| crystal | symmetry | theory | remark | compression modulus [GPa] | experimental value |
|---|---|---|---|---|---|
| orthorhombic Ti3Fe5RuSi3 | Imm2, no. 44 | BEEF-vdW | - | 229 | - |
| Zr4Ru | P-1 | PET-OMAD-S (machine-learned potential) | - | 103 | - |
| orthorhombic IrRu3O8 | Immm, no. 71 | MACE-MPA-0 (machine-learned potential) | - | 241 | - |
| In3Ga2Te5 | C2/m | DFT-PBEsol | - | 50 | - |
| NaMg2AlS4 | I-42m | vdW-DF2 | - | 49 | - |
| monoclinic AgSeF5 | Cc, no. 9 | PET-MAD-S 1.6 (machine-learned potential) | doubtful: it relaxed to a cell whose proportions differ from the given one's by over 8% | 25 | - |
| rhombohedral AgZn2Ga | R3m, no. 160 | hybrid DFT (HSE06) | - | 74 | - |
| orthorhombic Y2NiP | Amm2, no. 38 | DFT-PBEsol | - | 95 | - |
| tetragonal Ta4NbW11 | P-4m2, no. 115 | DFT-PBEsol | - | 285 | - |
| orthorhombic Au4Li2Pd | Immm, no. 71 | PET-MAD-S 1.6 (machine-learned potential) | - | 98 | - |
| orthorhombic Ta2WPt | Ama2, no. 40 | EAM (force field) | - | 218 | - |
| Mo2Ga2C | P63/mmc | DFT-PBEsol | - | 169 | bulk modulus = 139 GPa (synchrotron X-ray diffraction in a diamond anvil cell) |
| orthorhombic KTl2Br3 | Immm, no. 71 | PET-OMat-S (machine-learned potential) | - | 15 | - |
| monoclinic YMn3Al2Ga2O12 | C2/m, no. 12 | DFT (r2SCAN) | not the ground state | 227 | - |
| monoclinic Zn3CuSn3SiP8 | C2, no. 5 | PET-MAD-S 1.6 (machine-learned potential) | - | 72 | - |
| cubic Ir7Ga | Fm-3m, no. 225 | hybrid DFT (HSE06) | - | 359 | - |
| tetragonal TaZn | P4/nmm, no. 129 | DFT-PBEsol | - | 142 | - |
| Te2AsPS | C2/m | DFT (LDA) | - | 42 | - |
| orthorhombic Sc6HfZr | Pmm2, no. 25 | MACE-MPA-0 (machine-learned potential) | - | 56 | - |
| K2Pd3Te4 | Fmmm | DFT-PBEsol | - | 19 | - |
| trigonal Sn2GeSi | P-3m1, no. 164 | MACE-MPA-0 (machine-learned potential) | - | 50 | - |
| tetragonal NbFeNiGa | I-4m2, no. 119 | PET-OMat-S (machine-learned potential) | - | 187 | - |
| monoclinic Ba3Sr3ZrO8 | C2/m, no. 12 | SevenNet-l3i5 (machine-learned potential) | - | 77 | - |
| orthorhombic TiSnSi2O8 | Pmmm, no. 47 | MACE-MPA-0 (machine-learned potential) | - | 215 | - |
| tetragonal TiRh2Al | I4/mmm, no. 139 | PET-MAD-S 1.6 (machine-learned potential) | - | 187 | - |
| orthorhombic Ga2Te5 | Cmc2_1, no. 36 | PET-OMat-S+D3(BJ) (machine-learned potential) | - | 22 | - |
| monoclinic MnFePt2Ni8 | C2/m, no. 12 | DFT-PBEsol | - | 226 | - |
| orthorhombic CaAuZn2Ga | Fmm2, no. 42 | DFT (r2SCAN) | - | 73 | - |
| tetragonal RbK2ReO4 | I-4, no. 82 | DFT-PBEsol | - | 32 | - |
| tetragonal Ru4Pt3 | I4/mmm, no. 139 | DFT-PBEsol | - | 315 | - |
| orthorhombic HfTi2N2 | Immm, no. 71 | DFT-PBEsol | - | 214 | - |
| Ti3MoPt | Cmcm | EAM (force field) | - | 160 | - |